Simulation summary

zinc-blende FeN in F-43m / PET-MAD-S 1.6 (machine-learned potential) (remark: without LO-TO splitting) / highest Γ-point phonon frequency 665 cm^-1
cubic CoCuNiSn in F-43m, cubic / PET-OMat-S (machine-learned potential) (remark: without LO-TO splitting) / highest Γ-point phonon frequency 215 cm^-1
tetragonal RhNiAl<sub>2</sub> in P4/mmm, tetragonal, -1.2% (001) biaxial strain / DFT (PBEsol) (remark: without LO-TO splitting) / highest Γ-point phonon frequency 396 cm^-1
rutile FeF2 in P42/mnm, +1.12% shear strain between [110] and [001] / DFT (PBE) (remark: without LO-TO splitting) / highest Γ-point phonon frequency 460 cm^-1; vs observed: unstrained FeF2 (P42/mnm): highest zone-centre phonon 496 cm⁻¹ (polarized Raman scattering at room temperature)
MgZnCo2F10 in C2 / SevenNet-0 (machine-learned potential) (remark: without LO-TO splitting) / highest Γ-point phonon frequency 462 cm^-1
tetragonal SnSi<sub>2</sub> in I-4m2, tetragonal / PET-MAD-S 1.6 (machine-learned potential) (remark: without LO-TO splitting) / highest Γ-point phonon frequency 442 cm^-1
orthorhombic WMoO<sub>6</sub> in Imma, orthorhombic / PET-OMAD-S (machine-learned potential) (remark: without LO-TO splitting) / highest Γ-point phonon frequency 1023 cm^-1
orthorhombic W<sub>2</sub>MoS<sub>9</sub> in Cmmm, orthorhombic / PET-OMAD-S (machine-learned potential) (remark: without LO-TO splitting) / highest Γ-point phonon frequency 453 cm^-1
gallium mononitride / GFN1-xTB (tight binding) (remark: without LO-TO splitting) / highest Γ-point phonon frequency 461 cm^-1; vs observed: highest zone-centre phonon 692 cm⁻¹ (300 K, inelastic x-ray scattering)
hcp Co in P63/mmc, +3.6% biaxial strain in the (0001) plane, other dimensions held / EAM (force field) (remark: without LO-TO splitting) / highest Γ-point phonon frequency 323 cm^-1
orthorhombic MnFePtNi in Cmmm, orthorhombic / MACE-MPA-0 (machine-learned potential) (remark: without LO-TO splitting) / highest Γ-point phonon frequency 237 cm^-1
orthorhombic NbOSe in Cmmm, orthorhombic / SevenNet-0 (machine-learned potential) (remark: without LO-TO splitting) / highest Γ-point phonon frequency 466 cm^-1
rhombohedral scandium sesquiselenide in R-3m, rhombohedral / PBE+D3(BJ) (remark: without LO-TO splitting) / highest Γ-point phonon frequency 293 cm^-1
ThAu2Al2 in P4/nmm, +0.75% biaxial strain in the (110) plane / r2SCAN meta-GGA (remark: without LO-TO splitting) / highest Γ-point phonon frequency 331 cm^-1
rhombohedral diantimony tritelluride in R-3m, rhombohedral, -3% (0001) biaxial strain / PET-MAD-S 1.6+D3(BJ) (machine-learned potential) (remark: without LO-TO splitting) / highest Γ-point phonon frequency 190 cm^-1; vs observed: unstrained Sb2Te3 (rhombohedral, R-3m): highest zone-centre phonon 165 cm⁻¹ (Raman spectroscopy)
1T-platinum(IV) selenide, [1-100]–[0001] shear strain: +0.75% / PBE+D3(BJ) (remark: without LO-TO splitting) / highest Γ-point phonon frequency 217 cm^-1
NbWS<sub>4</sub>, sheet, both in-plane lattice constants changed by -1.5% / DFT (PBE) (remark: without LO-TO splitting) / highest Γ-point phonon frequency 404 cm^-1
β-quartz silicon(IV) oxide, +1.2% (0001) biaxial strain / DFT (PBE) (remark: without LO-TO splitting) / highest Γ-point phonon frequency 1150 cm^-1; vs observed: unstrained SiO2 (rutile (stishovite), P42/mnm): highest zone-centre phonon 967 cm⁻¹ (Raman scattering)
monoclinic PdIrGeSi in Pm, monoclinic / SevenNet-0 (machine-learned potential) (remark: without LO-TO splitting) / highest Γ-point phonon frequency 350 cm^-1
TaP in P-6m2, +2.4% biaxial strain in the (0001) plane, other dimensions held / DFT (PBE) (remark: without LO-TO splitting) / highest Γ-point phonon frequency 340 cm^-1; vs observed: unstrained TaP (I41md): highest zone-centre phonon 411 cm⁻¹ (single crystal, Raman at room temperature)
hexagonal niobium monophosphide in P6<sub>3</sub>/mmc, hexagonal / DFT (PBEsol) (remark: without LO-TO splitting) / highest Γ-point phonon frequency 396 cm^-1; vs observed: NbP (non-centrosymmetric body-centred tetragonal (NbAs type), I41md): highest zone-centre phonon 389.2 cm⁻¹ (single crystal, 300 K, polarized micro-Raman)
monoclinic GaAlSb<sub>2</sub> in C2/m, monoclinic / r2SCAN meta-GGA (remark: without LO-TO splitting) / highest Γ-point phonon frequency 254 cm^-1
rhombohedral Ti<sub>4</sub>Hf<sub>2</sub>C<sub>5</sub> in R-3m, rhombohedral / PET-OMat-S (machine-learned potential) (remark: without LO-TO splitting) / highest Γ-point phonon frequency 727 cm^-1
hexagonal TaMoSe<sub>4</sub> in P-6m2, hexagonal, +3% (0001) biaxial strain, out-of-plane dimension fixed / PBE+D3(BJ) (remark: without LO-TO splitting) / highest Γ-point phonon frequency 320 cm^-1
trigonal CdHgTe<sub>2</sub> in P3m1, trigonal, at 2 gigapascals / Stillinger-Weber (force field) (remark: without LO-TO splitting) / highest Γ-point phonon frequency 206 cm^-1
orthorhombic KLaHf<sub>2</sub>O<sub>6</sub> in Amm2, orthorhombic, relaxed from orthorhombic Amm2 / MACE-MPA-0 (machine-learned potential) (remark: without LO-TO splitting) / highest Γ-point phonon frequency 763 cm^-1
rhombohedral PtCoSi<sub>4</sub> in R-3m, rhombohedral / PET-OMat-S (machine-learned potential) (remark: without LO-TO splitting) / highest Γ-point phonon frequency 376 cm^-1
monoclinic HfNb<sub>5</sub>C<sub>3</sub>N<sub>3</sub> in Cm, monoclinic / PET-OMAD-S (machine-learned potential) (remark: without LO-TO splitting) / highest Γ-point phonon frequency 679 cm^-1
D022 tantalum trialuminide / EAM (force field) (remark: without LO-TO splitting) / highest Γ-point phonon frequency 277 cm^-1
Li2TaAsO6 in R3 / MACE-MPA-0 (machine-learned potential) (remark: without LO-TO splitting) / highest Γ-point phonon frequency 825 cm^-1
Au3Bi3In2Sn in P3m1 / SevenNet-0 (machine-learned potential) (remark: without LO-TO splitting) / highest Γ-point phonon frequency 105 cm^-1
Ti2Nb3VN6 in Cm / PET-OMat-S (machine-learned potential) (remark: without LO-TO splitting) / highest Γ-point phonon frequency 640 cm^-1